Computed values

| formula | symmetry | case | method | remark | result | experimental value |
|---|---|---|---|---|---|---|
| SnGeSi12 | R3m | - | AM05 | - | average volume per atom 21.4 Å3/atom | - |
| trigonal Sn3Si5C4Ge4 | P3m1, trigonal | at 5 GPa | GGA-PBEsol | - | calculated energy band gap 0.00 eV | - |
| tetragonal PbSi4C5 | I-4, tetragonal | - | SevenNet-l3i5 (machine-learned potential) | - | minimum optical phonon frequency ω_min at the Γ point (imaginary modes negative) 162.1 cm^-1 | - |
| In4GaAs2Sb3 | R3m | +2% biaxial strain in the (001) plane | PET-OMat-S (machine-learned potential) | - | strain energy E_s 7.028 meV per atom; mean in-plane stress σ_∥ (positive = tensile) 1.669 GPa | - |
| pyrophanite (TiMnO3) | - | under biaxial strain of -4.5% in the (0001) plane, other dimensions fixed | PET-OMat-S (machine-learned potential) | - | strain energy E_s 66.33 meV per atom; mean in-plane stress σ_∥ (positive = tensile) -22.90 GPa | - |
| monoclinic NiPtGeSi | Pm, monoclinic | - | GGA-PBE | - | E_form -0.48 eV/atom | - |
| trigonal TiO2 | P3221, trigonal | biaxial ε_∥ = +0.8%, (0001) plane | GGA-PBE | - | lattice parameter a 5.802 Å; unit-cell parameter c 6.257 Å; crystal density 2.181 g/cc; nearest-neighbor distance averaged over all atoms 1.824 Å; minimum first-shell distance around Ti 1.824 Å; largest Ti–ligand distance in the first coordination shell 1.824 Å | unstrained TiO2 (tetragonal): density 4.25 g/cm³ (theoretical (fully dense)) |
| trigonal SnCl3 | P-31m, trigonal | - | rVV10 | - | Fermi-level density of states 1.125 states/eV per atom | - |
| PbSc2ZrO6 | R32 | - | GGA-PBE | doubtful: it includes the strain energy of another functional's geometry | E_form -2.80 eV/atom | - |
| alpha-PbF2 | Pnma, orthorhombic | biaxial ε_∥ = +1.2%, (001) plane | PBE0@PBE | - | calculated E_g (direct) 6.556 eV | unstrained PbF2 (cubic, Fm-3m): band gap 5.0 eV |
| cubic NaSbF6 | Fm-3m, cubic | uniaxially strained by +0.8% along [110] | RPBE | - | CBM effective mass 0.97 mₑ | - |
| hexagonal Pt4GeV | P-6m2, hexagonal | - | AM05 | - | average volume per atom 14.7 Å3/atom | - |
| rhombohedral NbFeMn2O6 | R3, rhombohedral | - | GGA-PBEsol | not the ground state | lattice parameter a 5.042 Å; unit-cell parameter c 14.10 Å; crystal density 5.689 g/cc; nearest-neighbor distance averaged over all atoms 1.971 Å | - |
| tetragonal NbTaO5 | I4mm, tetragonal | - | PET-OMat-S+D3(BJ) (machine-learned potential) | - | average volume per atom 19.3 Å3/atom | - |
| rhombohedral Cu5W | R-3c, rhombohedral | - | MACE-MPA-0 (machine-learned potential) | - | bulk modulus B 183 GPa | - |
| CSi3 | Cm | - | GGA-PBEsol | - | E_form 0.34 eV/atom | - |
| orthorhombic SnGeS3Se | Ima2, orthorhombic | biaxial ε_∥ = +1.5%, (001) plane | r²SCAN | - | strain energy E_s 2.983 meV per atom; mean in-plane stress σ_∥ (positive = tensile) 1.487 GPa | - |
| ordered chalcopyrite SnZnP2 | - | uniaxially strained by -1.5% along [001] | SevenNet-0 (machine-learned potential) | - | strain energy E_s 0.856 meV per atom; tension-positive uniaxial stress -0.775 GPa | - |
| InGa3O6 | Cm | +1.6% uniaxial strain along [001] | GGA-PBE | - | calculated E_g (direct) 1.657 eV | In0.5Ga1.5O3 (alloy, monoclinic beta-Ga2O3 type (dominant), C2/m): band gap 4.55 eV (film) |
| cubic GeTiO4 | F-43m, cubic | with the lattice vectors of GeSiO4 | rigid-ion Morse (force field) | - | bulk modulus B 193 GPa | - |
| LiNbO2 | P63/mmc | -1% biaxial strain in the (11-20) plane | PET-MAD-S 1.6 (machine-learned potential) | - | average volume per atom 9.4 Å3/atom | unstrained LiNbO2 (P63/mmc): volume 9.66 Å³/atom (diffraction) |
| monoclinic AlIn2N2P | Pm, monoclinic | - | PET-OMat-S (machine-learned potential) | - | average volume per atom 16.9 Å3/atom | - |
| monoclinic Al2Ga | C2/c, monoclinic | - | RPBE | - | N(E) within ~0.2 eV of E_F 0.381 states/eV per atom | - |
| tetragonal Ga5InAs2N8 | P-42m, tetragonal | - | GGA-PBE | doubtful: it includes the strain energy of another functional's geometry | E_form 0.00 eV/atom | - |
| rhombohedral TiMg2SiO6 | R-3, rhombohedral | R-3 configuration, 0% heteroatomic pairs | r²SCAN | - | E_form -3.12 eV/atom | - |
| rhombohedral AuCu3Mg2 | R-3m, rhombohedral | - | SevenNet-0 (machine-learned potential) | without LO-TO splitting | highest phonon wavenumber at q = 0 (without LO–TO splitting) 296 cm^-1 | - |
| tetragonal CuCa2SbO4 | P4/mmm, tetragonal | - | MACE-MPA-0 (machine-learned potential) | - | isotropic shear modulus μ (Hill approximation) 36.88 GPa; modulus of elasticity (Hill average) 97.64 GPa; C11 245.5 GPa; C12 113.2 GPa; C13 26.73 GPa; C33 110.5 GPa | - |
| cubic AlPtMo6 | Pm-3, cubic | - | GGA-PBE | doubtful: it includes the strain energy of another functional's geometry | E_form -0.16 eV/atom | - |
| tetragonal Co2FeMn | P4/mmm, tetragonal | - | PET-OMat-S (machine-learned potential) | - | average volume per atom 11.7 Å3/atom | - |
| monoclinic ordered Sc0.5In0.5N | Cm, monoclinic | - | GGA-PBEsol | - | calculated energy band gap 1.41 eV | - |
| trigonal Sn2CdSSe2 | P3m1, trigonal | - | PET-OMAD-S (machine-learned potential) | - | bulk modulus B 60 GPa | - |
| tetragonal NbLuO4 | P-4m2, tetragonal | with the lattice vectors of ScNbO4 | GGA-PBEsol | - | calculated energy band gap 1.24 eV | - |